DFT results

Q: What does vdW-DF3-opt2 give for schafarzikite (FeSb2O4)?
A: The theoretical Eg is 0.00 eV.

Q: What does PET-OMat (a learned potential that was trained on PBE), at its own relaxed structure and not DFT's give for rock-salt ZrC [Fm-3m]?
A: The volume per atom is 13.1 Å^3/atom.
Experiment gives ZrC (Fm-3m) a volume of 12.98 Å³/atom (298 K, diffraction).

Task: estimate the HSEsol result for orthorhombic europium(III) fluoride [Pnma, orthorhombic].
Answer: theoretical Eg 5.06 eV

Q: What does MS2 give for red bronze KMo3O9 [C2/m, monoclinic]?
A: The spin moment at the Mo site is 0.00 μ_B.

Task: estimate the PBE+D3 result for rhombohedral Sn4As3 [R-3m, rhombohedral].
Answer: volume per atom 24.9 Å^3/atom
In the lab, it shows a volume of 24.76 Å³/atom (diffraction).

Q: What does mTASK give for tetragonal Ag3CuS2 [I41/amd, tetragonal] (structure relaxed at the r²SCAN level)?
A: The theoretical Eg is 0.94 eV.
As measured, it has an optical gap of 1.05 eV (jalpaite, I41/amd, optical reflectance).

Task: estimate the r²SCAN+D4 result for vanadium aluminum carbide MAX phase [P63/mmc, hexagonal].
Answer: bulk elastic modulus 190 GPa
In the lab, it shows a bulk modulus of 201 GPa (powder, synchrotron X-ray diffraction in diamond-anvil cell).

Q: What does DFT-LDA give for CdI2-type cobalt(II) iodide?
A: The E_f is -0.02 eV per atom.
In the lab, it shows a formation enthalpy of -88.7 kJ/mol (298 K).

Task: estimate the r²SCAN+rVV10 result for Ca3Fe2Si3O12 [Ia-3d].
Answer: effective isotropic shear modulus μ 88.6 GPa, E_iso 224 GPa, isotropic Poisson ratio ν 0.265, elastic stiffness c11 290 GPa, elastic stiffness c12 93.5 GPa and elastic stiffness c13 93.5 GPa
In experiments on Ca3Fe2Si3O12 (Ia-3d), the shear modulus is 90 GPa (andradite garnet), the C11 is 289 GPa (andradite, garnet, single crystal, 298 K, 96 mol% andradite) and the C12 is 92 GPa (andradite, garnet, single crystal, 298 K, 96 mol% andradite).

Q: What does revPBE+D3 give for cubic ScCo2 [Fd-3m, cubic]?
A: The net magnetic moment μ is 0.54 μB/atom.

Q: What does HSE06+D3 give for orthorhombic cesium sulfate?
A: The theoretical Eg (direct) is 7.26 eV.

Task: estimate the BLYP result for Ti2AlN [P63/mmc].
Answer: bulk elastic modulus 141 GPa
In the lab, it shows a bulk modulus of 169 GPa (powder, synchrotron X-ray diffraction in a diamond anvil cell to about 50 GPa).

Task: estimate the LAK result for inverse spinel nickel ferrite [Imma, orthorhombic] (remark: without LO-TO splitting).
Answer: highest optical phonon frequency at Γ 678 cm⁻¹
Measurements on NiFe2O4 (alloy, Fd-3m) find a highest zone-centre phonon of 705 cm⁻¹ (295 K, polarized Raman).

Q: What does r²SCAN0 give for orthorhombic Cd4P2I3 [Pbca, orthorhombic] (using the r2SCAN-rVV10 relaxed structure)?
A: The theoretical Eg is 3.32 eV.

Task: estimate the DFT-LDA result for alpha-VIr.
Answer: spin moment at the V site 0.00 μ_B

Task: estimate the r²SCAN+D4 result for hexagonal close-packed rhenium.
Answer: a 2.753 Å and c-axis length 4.455 Å
In the lab, it shows a = 2.76, c = 4.46 Å (hcp, 298 K).

Q: What does rev-vdW-DF2 give for pyrochlore neodymium zirconate?
A: The a is 10.707 Å.
When it is measured, a = 10.661 Å (pyrochlore).

Q: What does HSEsol give for monoclinic NaV2O4 [C2/c, monoclinic]?
A: The E_f is -2.54 eV per atom.

Task: estimate the HSEsol result for ScAu2 [I4/mmm].
Answer: volume per atom 17.8 Å^3/atom

Q: What does BLYP give for hexagonal Ce7Ni3 [P63mc, hexagonal]?
A: The a is 9.905 Å and the c-axis length is 6.201 Å.

Task: estimate the r²SCAN+D4 result for rock-salt YN [Fm-3m].
Answer: theoretical Eg (direct) 0.96 eV
Experimentally, YN (Fm-3m) has a smallest direct gap of 1.45 eV (powder, optical absorption edge).

Q: What does r²SCAN, corrected for spin-orbit coupling give for orthorhombic cesium tetrachloromercurate [Pnma, orthorhombic]?
A: The theoretical Eg is 3.43 eV.

Q: What does rVV10 give for hexagonal GdAgGe [P-62m, hexagonal]?
A: The volume per atom is 21.8 Å^3/atom.
When it is measured, the volume is 20.92 Å³/atom (diffraction).

Task: estimate the revPBE result for L12 TaRh3.
Answer: net magnetic moment μ 0.00 μB/atom